LDA predicts that ZnV2N4 in Fd-3m, #227 has an E_f of -1.03 eV per atom.
r2SCAN predicts that PtNi5 in P-6m2, #187 ((0001) plane strained biaxially by +1.5%, remaining dimensions unchanged) has a magnetization M of 0.69 μ_B/atom.
PET-MAD-S 1.6 (machine-learned potential) gives Cu2InBTe2Se2 in P1, #1 an E_f of -0.22 eV per atom.
r2SCAN gives MnSeF in P3m1, #156 a mean density of states in a window of roughly ±0.2 eV centred on E_F of 0.325 states/eV per atom, a Fermi velocity averaged over the Fermi surface of 3.195 10⁵ m/s, a spin polarisation of the electronic states near the Fermi level of 99.99 % and a max. atomic spin moment m_s of 3.994 Bohr magnetons.
PBEsol gives La2YInN in P4/mmm, #123 (remark: doubtful: the cell and its end members may not have kept one structure) a formation energy referenced to the Pm-3m phases of La3InN and Y3InN of 34.24 meV/atom.
PBEsol+DMFT predicts that Ni2AgAl3 in P4/mmm has a largest long-lived d-shell local moment in the paramagnetic state of 0.021 Bohr magnetons, a maximum instantaneous local moment of a d shell of 0.923 Bohr magnetons and a quasiparticle mass renormalisation of 1.099.
PET-OMAD-S (machine-learned potential) gives KLiMgTe2 in I-4m2 (remark: without LO-TO splitting) a highest-frequency Γ mode without LO–TO splitting of 322 cm⁻¹.
r2SCAN gives silver aluminum sulfide in P3m1, #156 ((0001) in-plane biaxial strain of -1.5%) a lowest optical phonon frequency at Γ (imaginary shown as negative) of 34.28 cm⁻¹, a mean clamped-ion dielectric constant of 6.905, a n_∞ (orientational average) of 2.628 and a double refraction (n_e − n_o) of 0.221. In the lab, unstrained AgAlS2 (chalcopyrite, I-42d) shows a refractive index of 2.3.
HSE06 predicts that LiCdBiF6 in P3, #143 (remark: doubtful: it includes the strain energy of another functional's geometry) has an E_f of -2.52 eV per atom.
r²SCAN+rVV10 predicts that Cu2ZnSnS2Se2 in Fmm2, #42 (remark: doubtful: it includes the strain energy of another functional's geometry) has an E_f of -0.54 eV per atom.
PBEsol predicts that PtSi in P4/nmm (remark: without LO-TO splitting) has a highest-frequency Γ mode without LO–TO splitting of 392 cm⁻¹.
rev-vdW-DF2 gives 2H-WS2 in P63/mmc (+1.5% uniaxial strain along [11-20]) (remark: without LO-TO splitting) a highest-frequency Γ mode without LO–TO splitting of 428 cm⁻¹. As measured, WS2 (P63/mmc) has a highest zone-centre phonon of 438 cm⁻¹ (at 300 K, by infrared reflectance, on a pressed pellet).